DFT results

In the lab, SrHfO3 (orthorhombic perovskite, Pnma) shows a static permittivity of 26.2 (300 K, parallel-plate capacitance). DFT (PBEsol) predicts that tetragonal strontium hafnate (I4/mcm, no. 140) has an εs of 34.9.
DFT (PBE) gives BeZnSe2 (P3m1, no. 156) (+4.5% shear strain between [0001] and [11-20]) an εs of 9.1.
DFT (PBEsol) predicts that ZnSiCS (P3m1, no. 156) has an εs of 11.0.
DFT (PBEsol) gives InAlN2 (Pmn21) (remark: doubtful) an εs of 11.2.
Experimentally, unstrained AlAs (zincblende, F-43m) has a static permittivity of 10.1 (298 K). DFT-LDA gives cubic aluminum arsenide (+2.4% uniaxial strain along [001]) an εs of 11.6.
DFT (r2SCAN) predicts that lead metaantimonate (P-31m, no. 162) (+1.6% biaxial strain in the (10-10) plane) has an εs of 18.6.
DFT (r2SCAN) gives CdZn3S3Se (Cm) (+1.6% biaxial strain in the (001) plane, other dimensions held) an εs of 9.3.
As measured, ZrO2 (Fm-3m) has a static permittivity of 27.2 (cubic). DFT-LDA predicts that fluorite zirconium oxide has an εs of 36.1.
DFT (PBEsol) gives barium calcium tungstate (I4/m, no. 87) (+2.4% biaxial strain in the (110) plane, other dimensions held) an εs of 34.9.
DFT (PBEsol) predicts that InAlZnO4 (R3m, no. 160) has an εs of 9.9.
PBE+D3(BJ) gives WMoS2Se2 (P3m1, no. 156) an εs of 13.3.
Measurements on Y2O3 (Ia-3) find a static permittivity of 15 (approximate value). DFT (PBEsol) gives A-type Y2O3 (P-3m1) an εs of 19.3.